Compound  Symmetry  System  Functional  Remark  Result  measured
Li6Cu2In  Immm, #71  -  DFT-PBEsol  without LO-TO splitting  top zone-centre optical mode 420 cm^-1  -
Li3TaO4  P-421m, #113  -  PET-OMat-S (machine-learned potential)  -  mean atomic volume 9.9 Å3/atom  Li3TaO4 (C2/c): volume 9.43 Å³/atom (293 K, diffraction)
MnCo3Pt2Ni2  P-4m2, #115  -  DFT-r2SCAN  -  formation enthalpy -0.20 eV atom⁻¹  -
IrCo2CuAl4  R-3m, #166  -  DFT-r2SCAN  -  formation enthalpy -0.56 eV atom⁻¹  -
TlRbLi2TeSe  Pm, #6  (001) in-plane biaxial strain of +3%  DFT-r2SCAN  -  theoretical lowest direct band-gap energy E_dir 1.981 eV  -
Au6ZnGa  Cmmm, #65  -  BEEF-vdW  -  DOS within ~0.2 eV of E_F 0.310 states/eV per atom  -
MgTi2N  C2/m  -  PET-OMat-S (machine-learned potential)  doubtful  formation enthalpy -0.95 eV atom⁻¹  -
Ti4Mo3  Cm, #8  -  PET-MAD-S 1.6 (machine-learned potential)  -  Voigt–Reuss–Hill shear modulus 47.76 GPa; E_Hill 129.2 GPa; isotropic Poisson ratio (VRH) 0.352; longitudinal sound speed in the polycrystalline material 5.498 km s⁻¹; isotropic aggregate V_S 2.628 km s⁻¹; elastic Debye temperature θ_D 346.0 K  -
MgLa2N  P63/mmc  on the lattice of MgSc2N  DFT-r2SCAN  doubtful  DOS within ~0.2 eV of E_F 0.943 states/eV per atom  -
YCrNi6  P4/mmm  -  DFT (LDA)  without LO-TO splitting  top zone-centre optical mode 297 cm^-1  -
BaPb3  R-3m, #166  -  DFT-r2SCAN  -  cell length a 7.393 angstrom; unit-cell parameter c 26.10 angstrom; density 9.180 g/cc; average nearest-neighbor distance 3.380 angstrom; minimum distance from Ba to its nearest neighbors 3.696 angstrom; maximum first-shell bond length around barium 3.758 angstrom  a = 7.291, c = 25.644 Å (diffraction), density 9.62 g/cm³ (Mg3In type, single crystal, X-ray density, single-crystal X-ray diffraction)
Ta2Nb2Ni5  Immm, #71  with the lattice vectors of Ta2Nb2Ir5  DFT-r2SCAN  -  DOS within ~0.2 eV of E_F 1.084 states/eV per atom; Voigt–Reuss–Hill shear modulus 34.65 GPa; E_Hill 92.11 GPa; isotropic Poisson ratio (VRH) 0.329; longitudinal sound speed in the polycrystalline material 3.724 km s⁻¹; isotropic aggregate V_S 1.880 km s⁻¹  -
Mg3HfRh8  P3m1, #156  -  DFT-PBEsol  -  formation enthalpy -0.37 eV atom⁻¹  -
PbCdSeTe  P3m1  -  PET-OMAD-S (machine-learned potential)  -  formation enthalpy -0.30 eV atom⁻¹  -
Cd6Zn2Se5Te3  P3m1, #156  -  PET-MAD-S 1.6 (machine-learned potential)  -  B_0 45 GPa  -
ZnN6  C2, #5  at 4 GPa  DFT-PBEsol  -  theoretical lowest direct band-gap energy E_dir 3.003 eV  -
C10H8BCl2N2  P-1, #2  at 1 GPa  r2SCAN0  -  theoretical VBM–CBM gap 0.98 eV  -
IrAuCd2In2  P4/mmm  -  DFT (LDA)  doubtful: it includes the strain energy of another functional's geometry  formation enthalpy 0.01 eV atom⁻¹  -
AmOCl  P4/nmm  -  DFT-r2SCAN  -  max. atomic spin moment m_s 6.009 μB  -
BaHfAs2O8  P-3m1, #164  with the lattice vectors of BaHfP2O8  DFT-HSE06  -  theoretical lowest direct band-gap energy E_dir 6.393 eV; median of the energy distribution of optical transitions 12.18 eV  -
Sc4RuCo  I422, #97  at 6 GPa  DFT-HSE06  -  mean atomic volume 18.2 Å3/atom  -
C4N5Se3  P-1, #2  (001) in-plane biaxial strain of -1%  r2SCAN+rVV10  doubtful: the average over energy may be far from the value at the Fermi level itself, and can even change the other way  DOS within ~0.4 eV of E_F 0.177 states/eV per atom  -
L12-ordered Au3Cu  -  -  PET-OMat-S (machine-learned potential)  -  mean atomic volume 16.5 Å3/atom  volume 15.58 Å³/atom (diffraction)
SrFeBi2O6  R3, #146  UUD spin structure  DFT-r2SCAN  -  net magnetic moment μ 0.13 μ_B/atom  -